Compound  Space group  Case  Functional  Remark  Result  experiment
MoTiNb2  Fm-3m  -  SevenNet-0 (machine-learned potential)  -  incompressibility 178 GPa  -
RuZnCaSi2  I-4m2  -  MACE-MPA-0 (machine-learned potential)  -  average volume per atom 17.0 Å³/atom  -
AgAu2Y3  P4/mmm  -  r2SCAN+D3(BJ)+SOC  -  calculated band gap 0.00 eV  -
AlCoMn2  F-43m  -  r2SCAN+rVV10  -  average volume per atom 12.8 Å³/atom  -
Al3GaP2Sb2  P-4m2  -  r2SCAN  -  unit-cell parameter a 4.118 Å; cell length c 11.57 Å; ρ_calc 3.861 g/cm³; nearest-neighbor distance averaged over all atoms 2.492 Å  -
AgPN2  I-42d  -  mBJ  -  calculated band gap 2.96 eV  -
CsRb2TlCl4  I4/mmm  -  PBEsol  -  incompressibility 17 GPa  -
PtTl2Br5F  I4mm  -  PBEsol  doubtful  harmonic mean of the directional hole effective masses 1.738 mₑ  -
LiPbNO  R3m  -  r2SCAN  -  calculated band gap 0.18 eV  -
CaRuZn  Imma  -  PBEsol  without LO-TO splitting  top zone-centre optical mode 242 1/cm  -
CdMgSSe  Pmm2  -  vdW-DF-cx  -  average volume per atom 26.0 Å³/atom  -
Ba4Se2BrCl3  Cm  -  evGW0@r2SCAN  -  calculated direct band gap 5.172 eV  -
SnTi2  I4/mmm  +1.2% shear strain between [001] and [100]  r2SCAN  -  N(E) within ~0.2 eV of EF 1.081 states/eV per atom; Fermi velocity averaged over the Fermi surface 1.886 10⁵ m/s; E_strained − E_unstrained 0.783 meV per atom; shearing stress (τ) 1.148 GPa  -
Na3KS4O10  Pm  -  PBEsol  -  effective mass of electrons 1.69 mₑ  -
rhombohedral S  R-3  at 0.5 GPa  HSE06+D3  without LO-TO splitting  top zone-centre optical mode 498 1/cm  S (R-3) at ambient pressure: highest zone-centre phonon 471 cm⁻¹ (183 K, Raman)
CaBa3Se4  Cmmm  -  PBEsol  -  harmonic mean of the directional hole effective masses 0.431 mₑ; polycrystalline shear modulus in the Voigt-Reuss-Hill approximation 24.22 GPa; Young's modulus (Voigt–Reuss–Hill average) 61.02 GPa; Poisson's ratio (Voigt–Reuss–Hill average) 0.260; longitudinal acoustic velocity (polycrystalline average) 3.913 km s⁻¹  -
CaSrS6  P-4  -  r2SCAN+D3(BJ)  -  mean clamped-ion dielectric constant 6.233; zero-frequency electronic refractive index (directional average) 2.497  -
InCd2N  R-3m  -  r2SCAN  -  N(E) within ~0.2 eV of EF 0.354 states/eV per atom; Fermi velocity averaged over the Fermi surface 5.368 10⁵ m/s; direction-averaged Drude plasma frequency 4.876 eV; bare in-plane plasma frequency ωp,ab 5.376 eV; mean ρ0 × λ over crystal directions 17.50 10⁻¹⁶ Ω m²; basal-plane resistivity scaling figure of merit (ρ0λ) 16.28 10⁻¹⁶ Ω m²  -
Zr2InScC4  Cmmm  on the lattice of ScInZr2N4  PBEsol  -  N(E) within ~0.2 eV of EF 0.516 states/eV per atom  -
HfAlC2  P4/mmm  -  PET-MAD-S 1.6 (machine-learned potential)  -  average volume per atom 11.2 Å³/atom  -
Sc3CoRuNi  I4/mmm  -  SevenNet-l3i5 (machine-learned potential)  -  heat of formation -0.54 eV/atom  -
Cu2MnSiSe4  I-42m  -0.8% biaxial strain in the (001) plane  HSE06  -  largest local spin magnetic moment μ_spin 4.550 μ_B; E_strained − E_unstrained 0.670 meV per atom; average in-plane stress (tensile positive) -0.631 GPa  -
ZrRu2Ge  P4/mmm  -  LDA  -  average volume per atom 14.6 Å³/atom  -
ZnHfBi  P4/nmm  -  r2SCAN  -  unit-cell parameter a 4.358 Å; cell length c 7.044 Å; ρ_calc 11.24 g/cm³; nearest-neighbor distance averaged over all atoms 2.893 Å; average distance between Bi and its 9 nearest neighbours 3.087 Å  -
LuTeH  P-6m2  -  PBEsol  -  average volume per atom 17.5 Å³/atom  -
Tl2PdF6  Fm-3m  -  SevenNet-l3i5 (machine-learned potential)  -  heat of formation -1.67 eV/atom  -
BiAlO4  P3_121  -  PBEsol  doubtful  mean clamped-ion dielectric constant 4.276; zero-frequency electronic refractive index (directional average) 2.068  -
ZnPbSSe  P6_3mc  at 1 GPa  r2SCAN+rVV10  -  average volume per atom 24.6 Å³/atom  -
alpha-W  -  +1.5% uniaxial strain along [110]  HSE06  -  calculated band gap 0.00 eV  unstrained W (Im-3m): band gap 0 eV (a metal, no gap)
CrRh3  Pm-3m  -  r2SCAN  -  N(E) within ~0.2 eV of EF 0.973 states/eV per atom; Fermi velocity averaged over the Fermi surface 5.064 10⁵ m/s; near-EF spin polarization 22.69 %; largest local spin magnetic moment μ_spin 2.809 μ_B  -
FePtNi  I4mm  -  HSE06  doubtful: it relaxed to a cell whose proportions differ from the given one's by over 8%; without LO-TO splitting  top zone-centre optical mode 266 1/cm  -
HgPtTi  P4/nmm  -  PBEsol  -  average volume per atom 17.3 Å³/atom  -